First-principles data

Compound & Symmetry & System & Functional & Mean atomic volume [Å³ per atom] & lab value \\
\hline
V2WRu & Fm-3m & at 3 GPa & DFT (r2SCAN) & 13.7 & - \\
VNbMoP3 & R3, #146 & ε_biax = -0.8% in the (0001) plane & hybrid DFT (HSE06) & 14.1 & - \\
BaCaZnP2 & Cmc2_1, #36 & - & DFT (r2SCAN) & 24.9 & - \\
TaMoW6 & Cmmm & - & r²SCAN+SOC & 16.1 & - \\
Hg2Mg3S5 & R3m, #160 & - & hybrid DFT (HSE06) & 24.0 & - \\
rutile SnO2 & P42/mnm & +1.2% uniaxial strain along [100] & PET-OMat-S+D3(BJ) (machine-learned potential) & 12.5 & unstrained SnO2 (P42/mnm): volume = 11.92 Å³/atom (diffraction) \\
Gd3GaC & Pm-3m, #221 & - & DFT-PBEsol & 22.7 & - \\
VMoF6 & R-3, #148 & uniaxially strained by +2.25% along [11-20] & DFT (r2SCAN) & 13.3 & - \\
CaZn2GaAl & Imm2, #44 & - & MACE-MPA-0 (machine-learned potential) & 19.4 & - \\
VCr2 & I4/mmm, #139 & - & TM & 11.8 & - \\
Hf3ZrGe4 & Cm, #8 & - & PET-OMAD-S (machine-learned potential) & 18.0 & - \\
TiNbRu4Rh2Al4 & C2/m, #12 & - & MS-PBEl & 14.0 & - \\
Sn2PtS4Se2 & C2/m, #12 & - & rVV10 & 23.3 & - \\
Sc2Zr2CoNiZn2 & I4mm, #107 & external pressure of 2 GPa & PET-OMat-S (machine-learned potential) & 17.0 & - \\
Hf3TiRh2 & P4mm, #99 & ε_biax = -0.75% in the (001) plane & SCAN & 17.2 & - \\
anti-ReO3 cuprous nitride & - & - & r²SCAN+rVV10 & 13.4 & volume = 13.87 Å³/atom (diffraction) \\
HfZr3Ag8 & Immm, #71 & - & hybrid DFT (HSE06) & 18.9 & - \\
In2Al4P3Sb3 & P3m1, #156 & - & BEEF-vdW & 27.4 & - \\
RuGa2 & Fddd & -2% biaxial strain in the (100) plane & DFT-PBEsol & 13.5 & - \\
Mg4ZnS5 & R3m, #160 & - & DFT-PBEsol & 21.9 & - \\
Ge2BiSbS5 & Cm, #8 & - & DFT (r2SCAN) & 25.1 & - \\
Ba2AgO3 & Immm, #71 & - & hybrid DFT (HSE06) & 18.1 & - \\
InAl3Sb2As2 & Cm, #8 & ε_biax = +1.6% in the (010) plane & PET-MAD-S 1.6+D3(BJ) (machine-learned potential) & 27.5 & - \\
La2RhPtGa6 & Amm2, #38 & - & hybrid DFT (HSE06) & 20.0 & - \\